Simulation summary

Within r²SCAN, alpha-NaFeO2-type SrHfN2 is found to have a V/N of 14 Å^3/atom.
NaGa2Sn2 (I4/mmm) was studied in r2SCAN+rVV10, where its V/N equals 26 Å^3/atom.
Nb5Rh (C2/m) was studied in r²SCAN, where its V/N equals 17 Å^3/atom.
When CaZnSiO4·H2O (Cc) is measured, the volume is 10.78 Å³/atom (diffraction). Within r²SCAN, CaZnSiO4·H2O (Cc) is found to have a V/N of 11 Å^3/atom.